Simulation summary

VAsBr [Cmmm] by HSE03 → computed band gap 0.00 eV
Ge2Sn [P3m1] by PW91 → computed band gap 0.00 eV
Fe1 O2 Se2 Ta1 [P2/m], uniaxially strained by -1.5% along [001] by DFT (PBEsol) → computed band gap 0.00 eV
K2NiF4-type strontium orthotitanate, +1.5% isotropic strain within the (100) plane by B3LYP → computed band gap 3.77 eV; vs experimental value: unstrained Sr2TiO4 (I4/mmm): band gap 3.52 eV (powder, 295 K, diffuse reflectance)
Hf1 Mo2 N4 Zr1 [Pmm2] by DFT (PBEsol) → computed band gap 0.00 eV
Li1 P2 Y1 Zn1 [Pmmm] by DFT (PBE) → computed band gap 0.00 eV
BaC2 [P6/mmm] by DFT (PBEsol) → computed band gap 0.00 eV
Ag2 H8 Si1 Zn1 [P3m1] by HSE06 hybrid DFT → computed band gap 0.00 eV
AsNbO4 [Pmn21], -1.2% uniaxial strain along [001] by HSE06@PBE → computed band gap 4.07 eV
Al1 As3 In4 P2 [C2] by DFT (PBE) → computed band gap 0.50 eV
Cd1 Mg1 Se3 Zn1 [P3m1], constrained to the MgCdZnS3 lattice by HSE06@PBE → computed band gap 2.46 eV
Cd1 Cu3 Mg2 Sb4 [P-42m], under 8 GPa by DFT-LDA → computed band gap 0.00 eV
Ag1 Ga1 S1 Se1 [P3m1] by TPSS → computed band gap 0.00 eV; vs experimental value: Ag1 Ga1 S1 Se1 (alloy, I-42d): band gap 2.33 eV (nanostructure, UV-vis absorption edge extrapolation)
α-Si3N4 [P31c], -1% biaxial strain in the (11-20) plane by GFN1-xTB (tight binding) → computed band gap 4.70 eV; vs experimental value: unstrained Si3N4 (P31c): optical gap 5.6 eV (powder, diffuse reflectance edge)
YInGa2Al2P6 [Cm], -2.4% biaxial strain in the (010) plane by GW (G0W0 from PBE) → computed band gap 1.88 eV
Pt1 S4 W1 [P2/m], constrained to the WPtSe4 lattice by DFT (PBE) → computed band gap 0.00 eV